formula  symmetry  measured  functional  remark  result
alpha-Zn3P2  P42/nmc  formation enthalpy = -159 kJ/mol (tetragonal, 298 K)  r2SCANh  -  formation energy from the elements -0.30 eV/atom
Na3VB6O13  P212121  -  PBE0  it relaxed far from the starting structure  calculated band gap 6.18 eV
alpha-CdSO4  -  volume = 12.12 Å³/atom (diffraction)  optB86b-vdW  -  volume per atom 12.3 Å^3/atom
intermetallic LuAg2  I4/mmm  -  r²SCAN  -  volume per atom 20.1 Å^3/atom
red bronze KMo3O9  -  volume = 13.59 Å³/atom (diffraction)  PBE+D3  -  volume per atom 13.9 Å^3/atom
cubic AlSb  -  volume = 28.86 Å³/atom (diffraction)  BLYP  -  volume per atom 31.5 Å^3/atom
LiGaSe2  Pna21  band gap = 3.57 eV  AM05  -  calculated band gap 2.19 eV
intermetallic HfAu  P4/nmm  -  optB88-vdW  -  volume per atom 19.5 Å^3/atom
TiCoSn  F-43m  a = 6.009 Å (diffraction)  PBE+D3  -  cell parameter a 5.884 Å
niobium bromide NbBr5  P-1  volume = 30.28 Å³/atom (215 K, diffraction)  r²SCAN  -  volume per atom 33.4 Å^3/atom
P-phase NaNbO3  Pbcm  volume = 11.88 Å³/atom (diffraction)  r²SCAN  -  volume per atom 11.9 Å^3/atom
tetragonal TlS  I4/mcm  a = 7.79, c = 6.8 Å (TlSe type (B37), tetragonal, X-ray diffraction)  PBE  -  c lattice constant 6.972 Å